{"formula": "MnCo₂In", "sg": "#225", "xc": "PET-OMat-S (machine-learned potential)", "cell volume per atom [A^3/atom]": 13.3}
{"formula": "Lu₂IrCo", "sg": "#123", "case": "under 10 GPa pressure", "xc": "LDA", "net spin moment [Bohr magnetons per atom]": 0.00}
{"formula": "spinel MgV2O4", "sg": "Fd-3m", "xc": "PBEsol", "remark": "not the ground state", "net spin moment [Bohr magnetons per atom]": 0.54}
{"formula": "Cu₂HfTe₃", "sg": "#44", "xc": "r²SCAN", "cell volume per atom [A^3/atom]": 28.5, "measured": "Cu2HfTe3 (C2/m): volume 24.42 Å³/atom (diffraction)"}
{"formula": "GeH₄", "sg": "#217", "xc": "SCAN+rVV10", "remark": "doubtful", "hole effective mass m_h* harmonically averaged over directions [m0]": 1.112}
{"formula": "Rb₄NaAgLi₂Te₄", "sg": "#121", "xc": "PBEsol", "bulk modulus B_0 [GPa]": 20}
{"formula": "ThCuPO", "sg": "P4/nmm", "case": "+2% biaxial strain in the (110) plane, other dimensions held", "xc": "GAM", "D(E) averaged from about 0.2 eV below to about 0.2 eV above E_F [states/eV per atom]": 0.059, "E(ε) − E(0) [meV/atom]": 8.998, "mean in-plane stress σ_∥ (positive = tensile) [GPa]": 4.997}
{"formula": "TaNb₂BiO₁₀", "sg": "#8", "case": "under 8 GPa pressure", "xc": "r²SCAN0", "calculated band gap [eV]": 3.59}
{"formula": "SrGaTaO₅", "sg": "#15", "case": "-0.75% axial strain in the [010] direction", "xc": "PBEsol", "hole effective mass m_h* harmonically averaged over directions [m0]": 2.530, "E(ε) − E(0) [meV/atom]": 0.518, "uniaxial stress σ (positive in tension) [GPa]": -1.463}
{"formula": "V₄MnRu", "sg": "#123", "case": "+4.5% shear deformation between [100] and [001]", "xc": "BLYP", "calculated band gap [eV]": 0.00}
{"formula": "half-Heusler MgCuSb", "case": "+3% equibiaxial strain in (001), other strain components zero", "xc": "PBEsol", "remark": "without LO-TO splitting", "highest-frequency Γ mode without LO–TO splitting [cm^-1]": 206}
{"formula": "Ag2UF8", "sg": "I4/mmm", "xc": "LAK", "calculated band gap [eV]": 1.52}
{"formula": "Sr₂ZnH₆", "sg": "#164", "xc": "HSE06", "calculated min. direct gap [eV]": 2.671}
{"formula": "ordered Mg₀.₅Zn₀.₅Pd", "sg": "#221", "xc": "LDA", "remark": "doubtful: it includes the strain energy of another functional's geometry", "ΔE vs. Fm3̄m order [meV/atom]": 5.629}
{"formula": "Ca3SnO5", "sg": "I4/mcm", "xc": "r²SCAN", "m_e* [m0]": 0.42}
{"formula": "TiNb₄", "sg": "#12", "case": "+0.8% axial strain in the [100] direction", "xc": "r²SCAN+rVV10", "cell volume per atom [A^3/atom]": 17.7}
{"formula": "Cu₅Zn₄In", "sg": "#123", "case": "under uniaxial strain of +1.6% in the [110] direction, other dimensions fixed", "xc": "LDA", "D(E) averaged from about 0.2 eV below to about 0.2 eV above E_F [states/eV per atom]": 0.230}
{"formula": "C₄H₈N₂O₄", "sg": "#12", "case": "under 6 GPa pressure", "xc": "r²SCAN+D3(BJ)", "cell volume per atom [A^3/atom]": 7.6, "measured": "C4H8N2O4 (C2/m) at ambient pressure: volume 9.35 Å³/atom (diffraction)"}
{"formula": "Cd4HgSe2Te3", "sg": "R3m", "xc": "Stillinger-Weber (force field)", "cell volume per atom [A^3/atom]": 31.3}
{"formula": "CsErO₂", "sg": "#166", "xc": "MACE-MPA-0 (machine-learned potential)", "elastic stiffness coefficient c44 [GPa]": 28.98, "ν (Hill average)": 0.258, "longitudinal sound speed in the polycrystalline material [km s⁻¹]": 4.362, "v_t (polycrystal) [km s⁻¹]": 2.491, "Debye temperature (elastic) [K]": 311.6}
{"formula": "C₁₂H₁₀Cl₂CdN₂O₄", "sg": "#2", "xc": "r²SCAN+D3(BJ)", "remark": "doubtful", "m_e* [m0]": 5.83}
{"formula": "NpB6", "sg": "P4/mmm", "xc": "LDA", "E_form [eV atom⁻¹]": -0.17}
{"formula": "W₈SiC₃", "sg": "#166", "xc": "rMS-RPBEl", "E_form [eV atom⁻¹]": 0.36}
{"formula": "Pd₇Au₂", "sg": "#162", "xc": "PBEsol", "unit-cell edge length a [Å]": 4.798, "lattice constant c [Å]": 6.800, "density [g cm⁻³]": 13.95, "mean nearest-neighbour distance [Å]": 2.747}